When Si3CGe2 (space group P3m1, No. 156) (+2.25% (0001) biaxial strain) is calculated with GFN1-xTB (tight binding), the calculated energy gap is 0.00 eV.

We ran rigid-ion Morse (force field) on the copper oxide Cu2O (space group Pn-3m, No. 224) ([001], [110] shear strain component = +2.25%) and found that its frequency of the lowest Γ-point optical mode (negative values denote imaginary frequencies) is -36.56 1/cm.

Measurements on FeGe2 (tetragonal Al2Cu type, I4/mcm) find an ordered moment of 1.2 μB (for Fe). We ran PBE on the iron germanide FeGe2 (space group Fmmm, No. 69) and found that its density of states within about 0.4 eV of the Fermi energy is 0.444 states/eV per atom and its maximum site-projected spin moment is 1.307 Bohr magnetons.

We ran HSE06 on the magnesium cadmium mercury selenide MgCd2Hg3Se6 (space group P3m1, No. 156) (+3% uniaxial strain parallel to [1-100]) (remark: doubtful: the step to a band edge, which was taken from another method's bands, may not hold here) and found that its calculated lowest direct bandgap is 0.558 eV.